Within r2SCAN+rVV10, HgLiRbCl4 (Ama2, orthorhombic) is found to have a volume per atom of 28.3 Å³ per atom.
TaAgS2 (P63mc, hexagonal) was studied in r2SCAN+rVV10, where its volume per atom equals 17.8 Å³ per atom.
Mo3S4 (P63/m) was studied in r2SCAN meta-GGA, where its volume per atom equals 18.4 Å³ per atom. As measured, Mo3S4 (R-3) has a volume of 18.99 Å³/atom (diffraction).
Within r2SCAN+rVV10, CuPaN2 (R-3m) is found to have a volume per atom of 15.8 Å³ per atom.
TaSrKO4 (P1, triclinic) was studied in HSE06 hybrid DFT, where its volume per atom equals 17.9 Å³ per atom.
Within r2SCAN meta-GGA, NaLiMoO4 (I-4) is found to have a volume per atom of 15.1 Å³ per atom.
Within r2SCAN+rVV10, Sr3S2I2 (R-3m, rhombohedral) is found to have a volume per atom of 33.8 Å³ per atom.
Within r2SCAN+U+rVV10, FeRbCl4 (P21, monoclinic) is found to have a volume per atom of 28.7 Å³ per atom. As measured, FeRbCl4 (Pnma) has a volume of 31.08 Å³/atom (293 K, diffraction).